Computed values

Tl2HgSiTe4 in P4/nbm; DFT-HSE06; theoretical lowest direct bandgap: 0.97 eV
Lu2CdTiO6 in Cm; DFT-HSE06; theoretical lowest direct bandgap: 4.52 eV
β-AuSe in C2/m; DFT-HSE06; theoretical lowest direct bandgap: 1.33 eV
Zn(OH)F (zinc hydroxyfluoride) in P2_1; DFT-HSE06; theoretical lowest direct bandgap: 4.95 eV
CuBS2 in Pmc21; DFT-HSE06; theoretical lowest direct bandgap: 2.46 eV; vs experiment: CuBS2 (I-42d): band gap = 3.61 eV (powder, UV-Vis diffuse reflectance)
Li2SiP2 in I-42d; DFT-HSE06; theoretical lowest direct bandgap: 2.27 eV; density ρ: 1.99 g/cm3
Ca(N3)2 (calcium azide) in Fd-3m; DFT-HSE06; theoretical lowest direct bandgap: 5.57 eV
ordered CsBa0.5Sr0.5Bi in P4/nmm; DFT-HSE06; theoretical lowest direct bandgap: 1.14 eV
Ag2PdF6 in P-31m; DFT-HSE06; theoretical lowest direct bandgap: 2.30 eV
NaLi3BaTe3 in Pmm2; DFT-PBEsol; theoretical lowest direct bandgap: 1.42 eV
pseudo-hollandite TlCr5S8; DFT-r2SCAN; theoretical lowest direct bandgap: 1.21 eV
Si2I3Br2 in P-1; DFT-HSE06; theoretical lowest direct bandgap: 3.25 eV
Rb2Mg2O3 in I2_13; DFT-HSE06; theoretical lowest direct bandgap: 3.06 eV; density ρ: 2.85 g/cm3
Sr2HgF6 in Immm; DFT-HSE06; theoretical lowest direct bandgap: 5.05 eV
Ca2CoFeO6 in P-1; DFT-HSE06; theoretical lowest direct bandgap: 1.53 eV; density ρ: 4.59 g/cm3
MgAlPSe in Pmn2_1; r²SCANh; theoretical lowest direct bandgap: 3.32 eV; density ρ: 2.90 g/cm3; E_hull (compound itself excluded from the hull): 77 meV atom⁻¹